{"compound": "SrTa2O6", "space_group": "Pnma", "method": "PBEsol", "volume [Å³ per atom]": 13.1, "experimental value": "volume 13.12 Å³/atom (diffraction)"}
{"compound": "Pd3Pb", "space_group": "Pm-3m", "method": "HSE06", "volume [Å³ per atom]": 16.9, "experimental value": "volume 16.16 Å³/atom (diffraction)"}
{"compound": "scheelite-type PbWO4", "system": "structure from r2SCAN relaxation", "method": "AFQMC", "remark": "in a supercell of 12 atoms, carried to the infinite crystal by the RPA", "volume [Å³ per atom]": 14.9, "experimental value": "volume 14.99 Å³/atom (290 K, diffraction)"}
{"compound": "half-Heusler LaPdBi", "method": "vdW-DF2", "volume [Å³ per atom]": 30.9}
{"compound": "TiBr2", "space_group": "P-3m1", "method": "r²SCAN+rVV10", "volume [Å³ per atom]": 26.0}
{"compound": "SrFe2As2", "space_group": "I4/mmm", "method": "r²SCANh", "volume [Å³ per atom]": 20.5, "experimental value": "volume 19.04 Å³/atom (diffraction)"}
{"compound": "K2Mn(SO4)2·2H2O", "space_group": "P-1", "method": "RPBE", "remark": "it relaxed far from the starting structure", "volume [Å³ per atom]": 14.5, "experimental value": "volume 11.94 Å³/atom (diffraction)"}
{"compound": "L12 PdAu3", "space_group": "Pm-3m", "method": "r²SCAN-L", "volume [Å³ per atom]": 17.4}
{"compound": "W", "space_group": "Im-3m", "method": "PBEsol, at 300 K with vibrations, on the crystal relaxed again in that", "volume [Å³ per atom]": 15.8, "experimental value": "volume 15.85 Å³/atom (298 K, diffraction)"}
{"compound": "Ga2Sn2S5", "space_group": "Pna2_1", "method": "PBE", "volume [Å³ per atom]": 25.0, "experimental value": "volume 23.33 Å³/atom (diffraction)"}
{"compound": "pyrite-type SiP2", "space_group": "Pa-3", "method": "r²SCAN+D3", "volume [Å³ per atom]": 15.4, "experimental value": "volume 15.28 Å³/atom (diffraction)"}
{"compound": "tetragonal BaTiO3", "method": "revPBE", "volume [Å³ per atom]": 13.8, "experimental value": "volume 12.85 Å³/atom (diffraction)"}